ordered MgS0.2Se0.8 (I4/mmm) (+0.75% biaxial strain parallel to (001)) was studied in r2SCAN, where its lattice constant a equals 3.865 Å, its lattice constant c equals 26.96 Å, its density equals 3.871 g/cm³, its mean distance to the nearest neighbour equals 2.664 Å, its shortest distance from Se to its first shell of neighbours equals 2.656 Å and its longest distance from Se to its first shell of neighbours equals 2.773 Å.

ordered Zr0.5Ti0.5Te2 (P2/m) (+2.4% biaxial strain parallel to (100)) was studied in HSE06+D3(BJ), where its density of states within about 0.2 eV of the Fermi level equals 0.237 states/eV per atom, its energy relative to the unstrained cell equals 10.25 meV/atom and its mean in-plane stress, positive in tension equals 2.388 GPa.

Within HSEsol, BaMgZn2 (Amm2) is found to have a theoretical band gap of 0.00 eV.

Within r2SCAN, SbNbO4 (Cmc21) (-1.6% biaxial strain parallel to (001)) is found to have a volume of 13.7 Å³ per atom. When unstrained SbNbO4 (Pna21) is measured, the volume is 13.47 Å³/atom (diffraction).

Within r2SCAN, Ru4Ni2AlIn5 intermetallic (I4/mmm) is found to have a volume of 15.5 Å³ per atom.

TaMo3 intermetallic (P2/m) was studied in PET-MAD-S 1.6 (machine-learned potential), where its formation energy equals -0.08 eV per atom.

ordered W0.5Mo0.5Se2 (R3m) (with the lattice vectors of WMoS4) was studied in HSE06, where its theoretical band gap equals 1.12 eV. Experiment gives W0.5Mo0.5Se2 (monolayer, P63/mmc) an optical gap of 1.57 eV (monolayer, 300 K, photoluminescence).

Within SCAN, FeB (P-6m2) (+1.5% biaxial strain in the (11-20) plane) is found to have a density of states within about 0.2 eV of the Fermi level of 0.407 states/eV per atom, a mean Fermi velocity of 3.890 10⁵ m/s, an energy relative to the unstrained cell of 7.209 meV/atom and a mean in-plane stress, positive in tension of 9.377 GPa.

HRhS2 (Pmn21) (-1% biaxial strain parallel to (010)) was studied in rVV10, where its theoretical smallest direct gap equals 0.442 eV.

Ti3Mo3PtAl intermetallic (R3) was studied in LDA, where its density of states within about 0.2 eV of the Fermi level equals 0.962 states/eV per atom.

LiGeNO (Pmmn) was studied in HSE06, where its theoretical band gap equals 3.39 eV.

Within r2SCAN, Ba2BiTaO6 (barium bismuth tantalum oxide) (C2/m) (remark: without LO-TO splitting) is found to have a highest zone-center phonon frequency of 774 cm⁻¹.

Within PBEsol, Be2HgZnTe4 (Cm) is found to have a volume of 26.4 Å³ per atom.

Within DD-r²SCANH, CsPOBrCl3 (P1) is found to have a theoretical band gap of 5.95 eV.

Within HSE06, ordered Sn0.25Si0.75 (Pmn21) (with the lattice vectors of GeSi3) is found to have a theoretical smallest direct gap of 0.450 eV.

Sb2Se5 (C2/c) was studied in r2SCAN, where its volume equals 28.5 Å³ per atom.